Computed values

Calculations on monoclinic MnAlZrO₅ [P2₁/c] with r²SCAN+U yield a maximum atomic magnetic moment μ_max of 3.22 Bohr magnetons, a magnetisation μ0M of 0.00 T and a FM stabilisation energy against the most favourable competing order of -20 meV per magnetic atom.
Calculations on cubic LiCuMg₆O₈ [Fm3̄m] with r²SCAN+U yield a magnetic moment per atom of 0.00 μ_B/atom.
With DFT-r2SCAN, we obtain for B20 iron monogermanide a D_calc of 8.10 g cm⁻³, an E_coh of 4.16 eV atom⁻¹ and a DOS(EF) of 0.302 per eV per atom.
Calculations on orthorhombic Zn₃MoO₆ [Pnma] with DFT-r2SCAN yield a D_calc of 5.32 g cm⁻³, an E_hull (compound itself excluded from the hull) of 47 meV atom⁻¹ and an E_coh of 4.51 eV atom⁻¹.
Calculations on rhombohedral NbCo [R3̄m] with DFT-r2SCAN yield a formation energy per atom of -0.07 eV atom⁻¹.
Calculations on tetragonal CaFeC [P4₂/nnm] with DFT-r2SCAN yield an average volume per atom of 16.5 A^3/atom.
With r²SCAN+U, we obtain for orthorhombic ordered Sr₀.₃₇₅Ca₀.₆₂₅MnO₃ [Pmc2₁] a bulk modulus of 191 GPa.
With DFT-r2SCAN, we obtain for cubic Ta₇Ge [F4₁32] (non-spin-polarized) an average volume per atom of 17.6 A^3/atom.
With r²SCAN+U+rVV10, we obtain for triclinic Ni₂W₃Cl₁₄ [P1̄] a magnetic moment per atom of 0.11 μ_B/atom.
Calculations on tetragonal TeO₂ (tellurium(IV) oxide) [I4̄2d] with optB86b-vdW yield a magnetic moment per atom of 0.00 μ_B/atom.
With PBEsol+DMFT at 600 K with a fixed double counting, we obtain for monoclinic ordered Ta₀.₅Nb₁.₅VSe₈S [Pm] (double counting: fixed, bands: pbesol, kelvin: 600) a spectral weight on magnetic ions normalised to the total at the poorer edge of the DMFT energy gap, assigned 0 if there is no gap or a broad band sets it of 0.00 %.
Calculations on ZrTiO4 [C2/m] with DFT-HSE06 yield a computed band gap Eg of 5.03 eV. Experimentally, ZrTiO4 (alloy, Pbcn) has a band gap of 3.65 eV (diffuse reflectance at room temperature).
Calculations on tetragonal TiGaSn [I4/mmm] with DFT-r2SCAN yield a D_calc of 6.71 g cm⁻³, an E_hull (compound itself excluded from the hull) of 104 meV atom⁻¹, an E_coh of 3.87 eV atom⁻¹ and a DOS(EF) of 0.54 per eV per atom.
Calculations on Mn2Ni3Ge2 [P-4m2] with DFT-r2SCAN yield an average volume per atom of 13.1 A^3/atom.
Calculations on tetragonal KYS₂ [I4₁/amd] with DFT-r2SCAN yield a G-modulus of 30 GPa and a modulus of elasticity in tension of 75 GPa.
With DFT-r2SCAN, we obtain for orthorhombic CaRu₂Se₅ [Pmn2₁] a magnetic moment per atom of 0.00 μ_B/atom.
With r²SCAN+rVV10, we obtain for rhombohedral CsSmSe₂ [R3̄m] (remark: 4f levels left out) a computed band gap Eg of 2.07 eV.
With r²SCAN, harmonic, we obtain for hexagonal lanthanum sesquioxide a r2SCAN wavenumber of the lowest Γ-point optical phonon (negative when imaginary) of 102 cm-1, a r2SCAN maximum zone-center phonon frequency without the nonanalytic correction of 441 cm-1, a softest cell-doubling zone-boundary phonon in r2SCAN (imaginary frequencies given as negative) of 62 cm-1, a largest imaginary phonon frequency (r2SCAN, given as negative, 0 if none) of 0 cm-1, an ω_max (r2SCAN) of 558 cm-1 and a r2SCAN phonon frequency averaged over all modes of 253 cm-1. As measured, it has a highest zone-centre phonon of 408 cm⁻¹ (single crystal, Raman spectroscopy).
Calculations on a (001) slab of orthorhombic LiB₃C₃N₂ [Pnma] with DFT-r2SCAN yield a VBM depth below vacuum of 2.97 eV.
With r²SCAN+DMFT at 600 K with a fixed double counting, we obtain for tetragonal Nb₂NiPd₉ [I4/mmm] (double counting: fixed, bands: r2scan, kelvin: 600) a spectral weight on magnetic ions normalised to the total at the poorer edge of the DMFT energy gap, assigned 0 if there is no gap or a broad band sets it of 0.00 %.
With r²SCAN+U, we obtain for monoclinic CaBiGaO₄ [P2₁/c] (non-spin-polarized) a computed band gap Eg of 3.34 eV.
Calculations on trigonal Li₃ScF₆ [P3̄c1] with r²SCAN0 yield a computed band gap Eg of 10.70 eV.
With DFT-r2SCAN, we obtain for triclinic Fe₂AgGe [P1̄] a D_calc of 8.47 g cm⁻³, an E_hull (compound itself excluded from the hull) of 46 meV atom⁻¹, an E_coh of 4.02 eV atom⁻¹ and a DOS(EF) of 0.35 per eV per atom.
Calculations on monoclinic FeAlO₃ [P2/c] with r²SCAN+U yield an average volume per atom of 9.3 A^3/atom. Experimentally, FeAlO3 (Pna21) has a volume of 9.85 Å³/atom (298 K, diffraction).
With r²SCAN+U, we obtain for tetragonal InV₂O₄ [I4₁/amd] an average volume per atom of 11.7 A^3/atom.
With DFT-r2SCAN, we obtain for A-site-ordered spinel CuInCr₄S₈ a D_calc of 4.18 g cm⁻³, an E_hull (compound itself excluded from the hull) of -42 meV atom⁻¹ and an E_coh of 4.11 eV atom⁻¹.
Calculations on trigonal Li₂₆AgBi₉ [P31m] with r²SCAN+rVV10 yield a bulk modulus of 31 GPa.
With DFT-r2SCAN, we obtain for monoclinic Na₂BaMgI₆ [P2₁] a high-frequency relative permittivity of 3.57, a frequency of the lowest Γ-point optical mode of 25 cm-1 and a highest optical phonon frequency for q → 0 including the nonanalytic term of 229 cm-1.
With DFT-r2SCAN, we obtain for orthorhombic Cr₆Co₃NiSi₂C₂ [Ima2] a D_calc of 7.06 g cm⁻³, an E_hull (compound itself excluded from the hull) of 15 meV atom⁻¹, an E_coh of 4.78 eV atom⁻¹ and a DOS(EF) of 0.34 per eV per atom.
Calculations on triclinic Cu₃TaO₄ [P1̄] with DFT-r2SCAN yield a magnetic moment per atom of 0.00 μ_B/atom.
With r²SCAN+rVV10, we obtain for defect chalcopyrite zinc gallium telluride a D_calc of 5.64 g cm⁻³, an E_hull (compound itself excluded from the hull) of -17 meV atom⁻¹ and an E_coh of 2.98 eV atom⁻¹. Experimentally, it has a density of 5.67 g/cm³ (defect chalcopyrite, structure assignment uncertain).
Calculations on CsFeMoO5 [Pnma] with r²SCANh yield a formation energy per atom of -2.06 eV atom⁻¹.